Simulation summary

Q: What does r2SCAN+rVV10 give for an aluminum substitutional on platinum (Al_{Pt}) in sudovikovite (PtSe2) (1/9 substitution)?
A: The lattice constant a is 3.722 Å, the lattice constant c is 5.301 Å, the mean distance from the doped site to its 6 nearest neighbours is 2.526 Å and the change in volume per atom is -0.936 %.

Task: estimate the DFT (r2SCAN) result for SnTe3 (space group P4/mmm).
Answer: lattice constant a 4.502 Å and lattice constant c 6.401 Å

Task: estimate the DFT (PBEsol) result for Sc2FeCo3 (space group P63/mmc).
Answer: lattice constant a 4.861 Å, lattice constant c 7.727 Å, density 6.775 g/cm³, mean distance to the nearest neighbour 2.521 Å and shortest distance between two atoms 2.384 Å

Q: What does DFT (r2SCAN) give for a lutetium substitutional on tin (Lu_{Sn}) in NaCl-type SnSe (1/16 substitution)?
A: The lattice constant a is 6.017 Å, the mean distance from the doped site to its 6 nearest neighbours is 2.864 Å and the change in volume per atom is -0.276 %.

Task: estimate the DFT (r2SCAN) result for a selenium substitutional on iodine (Se_{I}) (4-fold site) in BaI2 (space group P31m) (1/18 substitution).
Answer: lattice constant a 9.207 Å, lattice constant c 5.239 Å, mean distance from the doped site to its 4 nearest neighbours 3.286 Å and change in volume per atom -0.762 %

When SrRh2As2 (I4/mmm) is measured, a = 4.112, c = 11.431 Å (single crystal, single-crystal X-ray diffraction).
Task: estimate the DFT (r2SCAN) result for gamma-SrRh2As2.
Answer: lattice constant a 4.050 Å, lattice constant c 12.14 Å, density 7.394 g/cm³, mean distance to the nearest neighbour 2.620 Å and shortest distance between two atoms 2.447 Å

Q: What does r2SCAN+D3(BJ) give for AlSI (space group Pmn21)?
A: The lattice constant a is 3.816 Å, the lattice constant b is 9.087 Å, the lattice constant c is 5.142 Å, the density is 3.463 g/cm³, the mean distance to the nearest neighbour is 2.344 Å and the mean distance from Al to its 4 nearest neighbours is 2.344 Å.

Q: What does DFT (r2SCAN) give for a niobium substitutional on vanadium (Nb_{V}) in tetragonal LaVO4 (space group I41/amd) (1/6 substitution)?
A: The lattice constant a is 7.490 Å, the lattice constant c is 6.600 Å, the mean distance from the doped site to its 4 nearest neighbours is 1.841 Å and the change in volume per atom is 1.488 %.

Task: estimate the DFT (r2SCAN) result for a gold substitutional on platinum (Au_{Pt}) (site 2 of 3) in Sc2Pt5Ge (space group Pbam) (10% Au-doped).
Answer: lattice constant a 5.697 Å, lattice constant b 11.62 Å, lattice constant c 3.961 Å, mean distance from the doped site to its 12 nearest neighbours 2.939 Å and change in volume per atom 2.317 %

Q: What does r2SCAN+D3(BJ) give for As substituting for Se (next to 3 Hf) in Hf2PtS4Se2 (space group P3m1) (7.14% As)?
A: The lattice constant a is 3.641 Å, the lattice constant c is 17.22 Å and the change in volume per atom is -0.777 %.

Task: estimate the DFT (PBEsol) result for a (110)-oriented slab of PtGe2 (roughly 11 angstroms thick).
Answer: lattice constant a 4.242 Å, lattice constant b 5.999 Å, mean distance to the nearest neighbour 2.546 Å and height between the outermost atoms 8.607 Å

Task: estimate the DFT (r2SCAN) result for a gallium substitutional on cadmium (Ga_{Cd}) (site 2 of 4) in Cd4GeSe6 (space group Cc) (1/16 substitution).
Answer: lattice constant a 13.01 Å, lattice constant b 7.471 Å, lattice constant c 13.01 Å, mean distance from the doped site to its 4 nearest neighbours 2.580 Å and change in volume per atom -0.469 %

Task: estimate the DFT (r2SCAN) result for a phosphorus substitutional on tin (P_{Sn}) in stannite Cu2ZnSnS4 (1/4 substitution).
Answer: lattice constant a 5.382 Å, lattice constant c 10.74 Å, mean distance from the doped site to its 4 nearest neighbours 2.265 Å and change in volume per atom -1.851 %

Q: What does DFT (r2SCAN) give for RuCu3O6 (space group R-3)?
A: The lattice constant a is 8.737 Å and the lattice constant c is 9.132 Å.

Q: What does DFT (r2SCAN) give for Ru substituting for Ta in Sr2YTaO6 (space group P21/c) (1 in 4)?
A: The lattice constant a is 5.797 Å, the lattice constant b is 5.865 Å, the lattice constant c is 10.05 Å, the mean distance from the doped site to its 6 nearest neighbours is 1.965 Å and the change in volume per atom is -0.728 %.

Q: What does DFT (r2SCAN) give for a gold substitutional on palladium (Au_{Pd}) (site 2 of 3) in Sr2Pd4CuGe3 (space group C222) (1/12 substitution)?
A: The lattice constant a is 6.178 Å, the lattice constant b is 6.197 Å, the lattice constant c is 10.21 Å, the mean distance from the doped site to its 4 nearest neighbours is 2.601 Å and the change in volume per atom is 0.579 %.

Task: estimate the DFT (PBEsol) result for TiWB2 (space group Amm2).
Answer: lattice constant a 3.060 Å, lattice constant b 3.156 Å, lattice constant c 8.369 Å, density 10.41 g/cm³, mean distance to the nearest neighbour 2.075 Å and shortest distance between two atoms 1.837 Å

Task: estimate the r2SCAN+rVV10 result for GeBi2S2Te2 (space group R3m).
Answer: lattice constant a 4.122 Å and lattice constant c 40.31 Å

Task: estimate the r2SCAN+D3(BJ) result for an antimony substitutional on tin (Sb_{Sn}) (site 1 of 2) in HfZrSn2Se8 (space group P3m1) (1/6 substitution).
Answer: lattice constant a 3.799 Å, lattice constant c 24.90 Å, mean distance from the doped site to its 6 nearest neighbours 2.752 Å and change in volume per atom 0.329 %

Q: What does DFT (PBEsol) give for V2Pd3 (space group P21/m)?
A: The lattice constant a is 4.727 Å, the lattice constant b is 4.334 Å, the lattice constant c is 7.144 Å, the density is 10.13 g/cm³, the mean distance to the nearest neighbour is 2.638 Å and the mean distance from Pd to its 12 nearest neighbours is 2.696 Å.

Task: estimate the DFT (r2SCAN) result for Ag4CuIn (space group P4/mmm).
Answer: lattice constant a 3.010 Å and lattice constant c 11.40 Å

Q: What does DFT (r2SCAN) give for Sr3MgCu3 (space group P21/m)?
A: The lattice constant a is 4.381 Å, the lattice constant b is 14.91 Å and the lattice constant c is 6.189 Å.

Experiment gives TaIrSi (Pnma) a = 6.381, b = 3.787, c = 7.268 Å (diffraction, on the paper's own axes).
Task: estimate the DFT (r2SCAN) result for TaIrSi (space group Pnma).
Answer: lattice constant a 6.399 Å, lattice constant b 3.782 Å and lattice constant c 7.275 Å

Q: What does DFT (r2SCAN) give for a niobium substitutional on scandium (Nb_{Sc}) in ScB4 (space group P4/mbm) (1/8 substitution)?
A: The lattice constant a is 6.915 Å, the lattice constant c is 3.901 Å, the mean distance from the doped site to its 18 nearest neighbours is 2.748 Å and the change in volume per atom is -0.612 %.

Q: What does DFT (r2SCAN) give for CaY2In9 (space group P4/mmm)?
A: The lattice constant a is 4.637 Å and the lattice constant c is 13.87 Å.

Measurements on PtS2 (P-3m1) find a = 3.54, c = 5.02 Å (CdI2 type (C6)) and a density of 7.66 g/cm³ (hexagonal, powder).
Task: estimate the r2SCAN+D3(BJ) result for 1T-PtS2.
Answer: lattice constant a 3.552 Å, lattice constant c 5.080 Å, density 7.755 g/cm³, mean distance to the nearest neighbour 2.387 Å and mean distance from S to its 3 nearest neighbours 2.387 Å

Task: estimate the DFT (r2SCAN) result for TiTa2Ru6Al3 (space group P-3m1).
Answer: lattice constant a 4.327 Å and lattice constant c 10.59 Å

Task: estimate the DFT (r2SCAN) result for GaAl3As2Sb2 (space group P-4m2).
Answer: lattice constant a 4.192 Å and lattice constant c 11.78 Å

Q: What does DFT (r2SCAN) give for a zinc substitutional on cobalt (Zn_{Co}) (next to 4 Co and 8 Ni) in Co3Ni4 (space group I4/mmm) (6.67% Zn-doped)?
A: The lattice constant a is 2.471 Å, the lattice constant c is 24.45 Å, the mean distance from the doped site to its 12 nearest neighbours is 2.504 Å and the change in volume per atom is 0.600 %.

Q: What does DFT (r2SCAN) give for Ta5Nb5C2N3 (space group P3m1)?
A: The lattice constant a is 3.115 Å and the lattice constant c is 24.45 Å.

Measurements on Cu2CdSiTe4 (I-42m) find a = 6.11, c = 11.811 Å (stannite, 300 K).
Q: What does DFT (r2SCAN) give for stannite Cu2CdSiTe4 (space group I-42m)?
A: The lattice constant a is 6.176 Å and the lattice constant c is 11.78 Å.

Q: What does hybrid DFT (HSE06) give for a rhodium substitutional on phosphorus (Rh_{P}) in CuPN2 (space group I-42d) (25% Rh-doped)?
A: The lattice constant a is 4.511 Å, the lattice constant c is 7.982 Å, the mean distance from the doped site to its 4 nearest neighbours is 1.922 Å and the change in volume per atom is 5.656 %.